Computed values

With LDA, we obtain for MoCo7 in P-6m2 an incompressibility of 284 GPa.
With GGA-PBEsol, we obtain for trigonal BaNiO2 in P3121, No. 152 (120° spin structure) (remark: doubtful) a net magnetic moment μ of 0.00 μB per atom.
Experimentally, ZnS (P63mc) has a = 3.824, c = 31.2 Å (wurtzite 10H). Experimentally, ZnS (wurtzite, P63mc) has a density of 4.09 g/cm³ (natural mineral). With HSE, we obtain for 10H-ZnS in P63mc an a-axis lattice constant of 3.836 Å, a length of lattice vector c of 31.34 Å, a mass density of 4.053 g/cm^3 and an average distance from each atom to its closest neighbor of 2.349 Å.
With r²SCAN+D3(BJ), we obtain for C9H8BrNO in P-1 (at 6 GPa) a longest C–X distance (X = first-shell neighbor) of 1.492 Å and a ΔV/V of -19.10 %.
With HSE, we obtain for hexagonal ZrNb2AlC2 in P63/mmc, No. 194 a calculated band gap E_g of 0.00 eV.
With GGA-PBEsol, we obtain for monoclinic Zr2CN in C2/m, No. 12 (lattice parameters set to Ti2CN values) an average DOS within approximately ±0.2 eV of the Fermi level of 0.216 states/eV per atom.
With PBE0, we obtain for orthorhombic TiSiO4 in Pmmm, No. 47 a calculated band gap E_g of 3.61 eV.
With LDA, we obtain for tetragonal Fe7Al in I4/mmm, No. 139 (under biaxial strain of +3.6% in the (001) plane) an atomic volume of 10.9 Å^3/atom.
With HISS, we obtain for monoclinic TaWO5 in C2/c, No. 15 (lattice parameters set to VWO5 values) a calculated band gap E_g of 0.00 eV.
With HSE, we obtain for hexagonal CdZnSSe in P63mc, No. 186 a mass density of 4.935 g/cm^3, an average distance from each atom to its closest neighbor of 2.428 Å, an a-axis lattice constant of 4.091 Å, a length of lattice vector c of 13.41 Å and a mean bond length between the Cd site and its 4 nearest neighbours of 2.560 Å.
Calculations on tetragonal SrAg2Te2 in I4/mmm, No. 139 with rev-vdW-DF2 (remark: without LO-TO splitting) yield a top zone-centre optical mode of 128 cm^-1.
Calculations on BaPbSeTe in R3m with PET-MAD-S 1.6 (machine-learned potential) yield an incompressibility of 38 GPa.
With PET-OMat-S (machine-learned potential), we obtain for rhombohedral WTa2VC3 in R3m, No. 160 an E_f of -0.43 eV/atom.
With GFN1-xTB (tight binding), we obtain for orthorhombic Ag7Ga in Pmmm, No. 47 an atomic volume of 18.7 Å^3/atom.
Calculations on trigonal Ca3Sc3Ge2TaO14 in P321, No. 150 with TM yield a directional harmonic mean hole mass ⟨1/m_h*⟩⁻¹ of 1.939 m_0.
With PBEsol+DMFT, we obtain for tetragonal TaMnNi2 in I4/mmm, No. 139 a largest long-lived d-shell local moment in the paramagnetic state of 1.767 μB and a maximum equal-time d-shell moment of 2.496 μB.
Calculations on BaCdPt in P4/nmm (-1.2% biaxial strain in the (001) plane) with GGA-PBEsol yield an atomic volume of 26.1 Å^3/atom.
With HSE, we obtain for orthorhombic MgZn2Te3 in Imm2, No. 44 a calculated band gap E_g of 2.46 eV.
Calculations on NbWAl6 in Cmmm with r²SCAN yield an E_f of -0.31 eV/atom.
Calculations on Mg2Y6N in Fm-3m (-1.6% biaxial strain in the (001) plane) with r²SCAN+SOC yield an atomic volume of 26.3 Å^3/atom.
Experiment gives unstrained CuAlS2 (I-42d) a band gap of 3.5 eV (optical absorption and thermoreflectance). With LC-ωPBE, we obtain for chalcopyrite CuAlS2 in I-42d, No. 122 (under biaxial strain of +1% in the (001) plane) a calculated smallest direct gap of 7.897 eV.
With vdW-DF2, we obtain for Y2Ni2Zn in Immm a calculated band gap E_g of 0.00 eV.
Calculations on FeS in P-6m2 with LDA (VWN) (remark: not the ground state) yield a net magnetic moment μ of 1.02 μB per atom.
With GGA-PBEsol, we obtain for orthorhombic ordered Cd0.6Hg0.4S in Imm2, No. 44 (remark: doubtful: the gap is so narrow that the bands may be inverted) a directional harmonic mean hole mass ⟨1/m_h*⟩⁻¹ of 0.124 m_0.